Simulation summary

[DFT (PBEsol)] Ga2In2Mg7 (space group No. 12), thallium atom occupying an indium lattice site, 1 out of 6: DOS near E_F (about ±0.4 eV) = 0.364 states/eV per atom
[DFT (PBEsol)] In2AgPSe2 (space group No. 119), bismuth atom occupying a selenium lattice site, 1 out of 10: total magnetic moment per cell = 0.926 μB, highest spin magnetic moment among all atomic sites = 0.214 μB
[EAM (force field)] MoW6Ta5 (001) (space group No. 71), 20.3 Å thin film: surface energy = 2.25 J m⁻²
[HSE06 hybrid DFT] ZnNi4U (space group No. 216), neutral vacant zinc site, pure-element reservoirs, 24-atom supercell (remark: doubtful: it includes the strain energy of another functional's geometry): formation energy E_f = 1.56 eV
[r2SCAN meta-GGA] GeBi4Te7 (space group No. 164), lithium atom occupying a bismuth lattice site (site 2 of 2), 1 out of 12: theoretical largest E_g near the Fermi energy = 0.744 eV, theoretical HOMO-LUMO energy gap ΔE_HL = 0.000 eV; vs measured: undoped GeBi4Te7 (P-3m1): band gap = 0.21 eV (powder, temperature dependence of resistivity in the intrinsic region)
[r2SCAN meta-GGA] Cr9Ta4 (space group No. 166), neutral carbon interstitial, 52-atom simulation cell: maximum host-atom displacement Δr_max = 0.413 angstrom
[HSE06 hybrid DFT] Mg7BiTe8 (space group Cm), close pair: theoretical largest E_g near the Fermi energy = 1.325 eV, theoretical HOMO-LUMO energy gap ΔE_HL = 1.325 eV
[r2SCAN meta-GGA] Ir2Fe2O7 (space group No. 227) (remark: not the ground state): magnetization M = 0.73 Bohr magnetons per atom
[DFT (PBEsol)] Al4Ni2TaTi (space group No. 25): elastic-constant Debye temperature T_D = 378.7 K
[HISS] CsHg2GaSe4, (001) film, about 9 Å thick (on the ordered crystal's own axes), with Cu for the outermost Hg: magnetization M = 0.12 Bohr magnetons per atom
[r²SCAN+D3(BJ)] Te2Br (space group Pnma), I substituting for Te (site 1 of 4), 1 in 32 (remark: doubtful: two programs disagree under rVV10): unit cell dimension a = 15.28 angstrom
[RPA@r²SCAN] Ti3Br2Cl4 (space group No. 1): enthalpy of mixing ΔH_mix from the R3m end members TiCl2 and TiBr2 = 2.193 meV/atom